* alpha-MnTe in P63/mmc, (11-20) surface, 4.2 Å film: GGA-PBE (remark: not the ground state) average DOS within approximately ±0.4 eV of the Fermi level 0.744 states/eV per atom, spin polarisation in the vicinity of the Fermi level 9.11 %, maximum local spin moment 4.077 μB
* chalcopyrite GaCuSe2 (110) surface, 8.0 Å thin film: GGA-PBE mean nearest-neighbour distance 2.394 Å, z_max − z_min of the slab's atomic positions 6.749 Å, closest atom–atom distance 2.344 Å
* ordered Zr0.25Hf0.75O2 in P2/m: DFT-LDA theoretical widest gap in the density of states around E_F 3.736 eV, theoretical energy gap between occupied and unoccupied states 3.736 eV
* ordered Ga0.75Al0.25Sb0.5As0.5 in Pm: GGA-PBEsol compression modulus 60 GPa
* tetragonal WSi2 (001) surface, 11.7 Å thin film: GGA-PBEsol surface energy per unit area 2.81 J/m2
* NiPdCo (11-20) surface in P3m1, 5.3 Å thin film: GGA-PBE net magnetic moment μ 0.98 μ_B/atom
* corundum-type In2O3 (0001) surface in R-3c, 7.4 Å thin film: HSE06@PBE ionization potential 7.74 eV; vs measured: In2O3 (Ia-3): ionisation energy = 8.15 eV
* ordered Ba0.25Sr0.75 in Fm-3m, neutral Ba self-interstitial, 32-atom supercell: GGA-PBEsol average DOS within approximately ±0.4 eV of the Fermi level 1.345 states/eV per atom
* osbornite (TiN), (001) surface plane, 8.4 Å thin film: PW91 (remark: doubtful: it includes the strain energy of another functional's geometry) surface energy per unit area 1.27 J/m2
* ZrSSe, 2D sheet: DFT-LDA (remark: doubtful) ionization potential 6.08 eV
* TiHfCSi (010) surface in Pmc21, 4.8 Å thin film: GGA-PBE surface energy per unit area 1.92 J/m2
* ordered GeS0.5Se0.5 in Pmc21, 2D sheet, 1L: DFT-LDA theoretical minimum direct band gap 1.310 eV; vs measured: bulk GeS0.5Se0.5 (alloy, Pnma): smallest direct gap = 1.38 eV (polarised absorption and photoreflectance)
* Cd3Br4Cl2 in P-1, sheet, 1 layer: rev-vdW-DF2 E_vac − E_CBM 4.22 eV
* CuAl2, film with its surfaces parallel to the (110) planes, ~12 Å thick: revPBE work function 4.41 eV
* β-Nb3Br8: PBE+D3(BJ) a-axis lattice constant 7.054 Å, unit-cell edge length c 38.53 Å, crystal density 5.508 g/cm3, mean nearest-neighbour distance 2.619 Å, average interlayer spacing 6.421 Å; vs measured: a = 7.08, c = 38.975 Å (β), density = 5.404 g/cm³ (β, X-ray density)
* GeSi2N4 (010) surface in P21/m, 7.4 Å thin film: optB88-vdW theoretical minimum direct band gap 0.923 eV
* PtAuBiSn in P3m1: GGA-PBE average DOS within approximately ±0.4 eV of the Fermi level 0.470 states/eV per atom
* ZrHfCN (11-20) surface in P3m1, 9.6 Å thin film: GGA-PBE work function 3.49 eV
* NbWSe4 in C2/m, sheet, 2 layers: GGA-PBE work function 5.43 eV
* PtSi, film with its surfaces parallel to the (010) planes, ~7 Å thick: GGA-PBE work function 4.87 eV
* Pb3Sn2SSe4 in Cm, substitutional In on the Pb site (site 1 of 3), with 11.1% indium: GGA-PBEsol theoretical energy gap between occupied and unoccupied states 0.000 eV
* Sn2Ge2S3Te in Pm, sheet, 2 layers: DFT-LDA (remark: doubtful: the gap is so narrow that the bands may be inverted) electron effective mass m* 0.21 mₑ
* rutile-type WO2 (100) surface, 9.9 Å thin film: DFT-LDA work function 6.21 eV; vs measured: WO2 (P21/c): work function = 4.95 eV
* rock salt ScN (001) surface in Fm-3m, 8.9 Å thin film: r²SCAN E_vac − E_CBM 3.20 eV